First-principles data

According to r2SCAN+rVV10, ZnInGeAs3 (Cm) has a formation energy from the elements of -0.24 eV atom⁻¹. At the r2SCAN level, a (103)-oriented surface of Hf2TiN (Immm) shows a surface formation energy of 1.92 J/m². At the r2SCAN level, Tb2MgTiO6 (P21/c) (remark: 4f moments left out) shows a total magnetic moment per atom of 0.00 Bohr magnetons per atom. According to r2SCAN, the (001) surface of HfIrZn (Pnma) has a surface formation energy of 2.03 J/m². According to PBEsol, with independent particles, W2Fe3P (P63/mmc) (gap: HSE06, wavelength: 365, period: 100, width: 30, height: 150) has a Re(ñ) of the film at 365 nm of 3.33 and an extinction coefficient k of the film at 365 nm of 3.33. According to HSE06, on the structure from r2SCANh, of the electrons alone, at long wavelengths, KNdO2 (R-3m) has a n (HSE06) of 1.825 and a HSE06 birefringence of 0.166. According to r2SCAN, a (110)-oriented surface of RaVSe3 (Cmc21) has an ionisation energy of 4.00 eV. According to HSE06+D3, GeAs2S4 (R-3m) has a formation energy from the elements of -0.10 eV atom⁻¹. At the r2SCAN level, h-YInO3 shows a shear modulus G of 64 GPa and an elastic modulus (E) of 170 GPa. According to r2SCAN+U, murdochite-type Ni6MnO8 (Fm-3m) (temperature: 300) (remark: without scattering by spins) has a lattice thermal conductivity along the most conductive direction at 300 K (BTE, r2SCAN+U) of 16.63 W/m·K, an orientation-averaged κph at 300 K with all elements monoisotopic (Boltzmann transport, r2SCAN with a Hubbard U correction) of 16.89 W/m·K, a lattice thermal conductivity along the a axis at 300 K from the Boltzmann transport equation with r2SCAN+U of 16.63 W/m·K, a b-axis lattice thermal conductivity κl at T = 300 K from Boltzmann transport theory at the r²SCAN+U level of 16.63 W/m·K and a lattice thermal conductivity along the c axis at 300 K (BTE, r2SCAN+U) of 16.63 W/m·K. At the r2SCAN level, scheelite-type ZrGeO4 shows a cell volume per atom of 10.5 Å3/atom. In the lab, it shows a volume of 10.41 Å³/atom (diffraction). At the r2SCAN+rVV10 level, Tl2GeTe5 (P4/mbm) shows a K0 of 26 GPa. According to HSE06, InGa3Te4 (P63mc) has a theoretical direct band gap of 1.31 eV. According to r2SCAN, a (100)-oriented surface of Ti3InB (Pm-3m) has a surface formation energy of 1.99 J/m². According to r2SCAN, a (11-20)-oriented surface of Zr6FeTe2 (P-62m) has a surface formation energy of 1.30 J/m². According to rev-vdW-DF2, GeAsTe (C2/m) has a crystal density of 5.54 g/cm3, an energy above the convex hull of competing phases of 96 meV atom⁻¹ and an electronic DOS g(EF) of 0.29 per eV per atom. At the r2SCAN+rVV10 level, Li2Cu3 (P-1) shows a formation energy from the elements of 0.00 eV atom⁻¹. According to r2SCAN+U, Mn3Cr2Si3O12 garnet has a shear modulus G of 78 GPa and an elastic modulus (E) of 204 GPa. According to r2SCAN, Y3Au4Zn2 (Amm2) has a total magnetic moment per atom of 0.00 Bohr magnetons per atom. According to r2SCAN+rVV10, In3Se2S2 (R-3m) has a cell volume per atom of 23.7 Å3/atom. According to HSE06, Mn4H7 (P63/mmc) has a theoretical VBM–CBM gap of 2.18 eV. At the Boltzmann equation in r2SCAN level, CsAsTeO6 (P312) shows an off-diagonal share of the lattice thermal conductivity at 300 K from r2SCAN Boltzmann transport of 2.06 %, an anisotropy factor κ_lat(max)/κ_lat(min) at T = 300 K from the BTE with the r2SCAN meta-GGA of 7.12, a lowest directional κL at 300 K (r2SCAN, phonon BTE) of 1.22 W/m·K, a mean phonon Γ/ω at 300 K (r2SCAN BTE) of 1.11 % and a r2SCAN direction-averaged lattice thermal conductivity κL at 300 K of 6.2 W/m·K. According to r2SCAN, double perovskite Ba2CaTeO6 has a K0 of 118 GPa. At the r2SCAN+rVV10 level, a (110)-oriented surface of SrZnSnSe4 (Ama2) shows an ionisation energy of 6.16 eV. According to r2SCAN, Sc2Mg2Ag (I4/mmm) has an electrical resistivity due to phonon scattering at 300 K in the direction of highest conductivity (r²SCAN plus any spin-orbit coupling correction) of 27.31 uOhm cm. At the r2SCAN level, Si2BP (R3m) (temperature: 300, grain: 20) (remark: without scattering by electrons) shows a lattice thermal conductivity along the most conductive direction at 300 K (BTE, r2SCAN) of 79.98 W/m·K, a lattice contribution to the thermal conductivity at 300 K (directional average, single isotope per element, r2SCAN + BTE) of 74.52 W/m·K, a BTE-calculated LTC along the a axis at 300 K using r2SCAN of 66.32 W/m·K, a lattice thermal conductivity along the b axis at 300 K (BTE, r2SCAN) of 66.32 W/m·K and a c-axis κ_lat at 300 K from first-principles Boltzmann transport (r²SCAN) of 79.98 W/m·K. At the strained cells' levels (r2SCAN, without spin-orbit coupling) level, CuGa3P2Se2 (P-4m2) shows a DP constant for holes of 1.8 eV. At the Boltzmann equation in PET-OMat, on a structure that the potential relaxed and DFT didn't level, orthorhombic CrVO4 (temperature: 300) shows a phonon ⟨Γ/ω⟩ at 300 K (MLIP, BTE) of 0.70 %, an off-diagonal share of the lattice thermal conductivity at 300 K in an MLIP-based BTE calculation of 1.00 %, a four-phonon scattering rate normalized to the total rate for heat-carrying phonons at 300 K (BTE with MLP force constants) of 4.0 % and a Λ at κ_cum/κL = 0.5 (MLP-based phonon BTE, 300 K) of 59.5 nm. At the r2SCAN level, Sc4CoRu (I422) shows a formation energy from the elements of -0.29 eV atom⁻¹. At the r2SCAN+U level, Sr12Co10O27 (P1) shows a K0 of 100 GPa. According to r2SCAN+rVV10, Sr3Ge2O7 (I4/mmm) has a BTE-calculated LTC along the a axis at 300 K using r2SCAN of 9.99 W/m·K, a lattice thermal conductivity along the b axis at 300 K (BTE, r2SCAN) of 9.99 W/m·K, a c-axis κ_lat at 300 K from first-principles Boltzmann transport (r²SCAN) of 5.64 W/m·K, a phonon mean free path at 50% cumulative lattice thermal conductivity at 300 K (BTE, r2SCAN) of 33.3 nm, a lattice contribution to the thermal conductivity at 300 K (directional average, single isotope per element, r2SCAN + BTE) of 8.59 W/m·K and a Γ_4ph/Γ_total of heat-carrying phonons at 300 K (r2SCAN, BTE) of 5.0 %. At the r2SCAN+rVV10 level, a (102)-oriented surface of AgZn2AlTe4 (I-42m) shows an ionisation energy of 5.44 eV.